With DFT (PBEsol), we obtain for α-Ti (P63/mmc) an atomic volume of 16.6 Å3/atom. In the lab, it shows a volume of 17.64 Å³/atom (diffraction).
With DFT-LDA, we obtain for AuCuSc$_{2}$O$_{4}$ (P$\bar{6}$m2, no. 187) (pressurized to 9 GPa) an atomic volume of 12.0 Å3/atom.